Computed values

rVV10 gives B2 ZrCo [Pm-3m] an a-axis lattice constant of 3.211 angstrom. In experiments on ZrCo (Pm-3m), a = 3.181 Å (CsCl type).
r2SCAN-L predicts that CoP3 (cobalt phosphide) [Im-3] has an atomic volume of 14 Å³/atom. Experiment gives it a volume of 14.33 Å³/atom (diffraction).
HSEsol predicts that CaTe2O5 [P2_1/c] has an εs of 12. In the lab, CaTe2O5 (phase not stated) shows a static permittivity of 19.3 (ceramic, at 10 GHz).
BEEF-vdW gives skutterudite IrSb3 an atomic volume of 26 Å³/atom. In the lab, it shows a volume of 24.76 Å³/atom (diffraction).
optB86b-vdW gives rock-salt RbBr [Fm-3m] a sound velocity, longitudinal of 2.68 km/s, a transverse sound velocity of 1.45 km/s and a ΘD of 130 K. In experiments on RbBr (Fm-3m), the longitudinal speed of sound is 2.591 km/s (isotropic speed), the transverse speed of sound is 1.382 km/s (NaCl structure, polycrystal, derived from elastic constants and density, VRH average) and the Debye temperature is 131 K.
LDA predicts that Cs2ZnGe3S8 [P2_1/c] has an E_f of -0.8 eV per atom.
LAK predicts that Tl2Te3 [Cc] has an atomic volume of 42 Å³/atom. Measurements on it find a volume of 32.91 Å³/atom (diffraction).
r2SCANh gives antifluorite K2Se an E_f of -1.3 eV per atom. Experimentally, it has a formation enthalpy of -395 kJ/mol (298 K).
vdW-DF2 gives Heusler Ru2MnSi [Fm-3m] an E_f of -0.3 eV per atom.
r2SCAN+D4 gives SbF3 [Ama2] an E_f of -2.5 eV per atom. Experiment gives it a formation enthalpy of -915.5 kJ/mol (orthorhombic, 298 K).
r2SCAN+D3 predicts that Sn2P2S6 [Pc] has an atomic volume of 23 Å³/atom. When it is measured, the volume is 22.86 Å³/atom (diffraction).
rVV10 predicts that Ba3GeS5 [Pnma] has an a-axis lattice constant of 12.087 angstrom, a b of 9.636 angstrom and a unit-cell parameter c of 8.698 angstrom. Measurements on it find a = 12.053, b = 9.55, c = 8.598 Å (296 K, diffraction, on the paper's own axes).